Calculated properties

Rb(H₂SeO₃)(HSeO₃) (P2₁2₁2₁), geometry optimized with r2SCAN / an optimally tuned hybrid with spin-orbit coupling / calculated energy gap 7.16 eV [expt.: optical gap 4.84 eV (single crystal, 293 K, optical absorption edge)]
defect chalcopyrite HgIn₂Te₄ / PBE / volume per atom 37.2 Å^3/atom [expt.: volume 33.81 Å³/atom (diffraction)]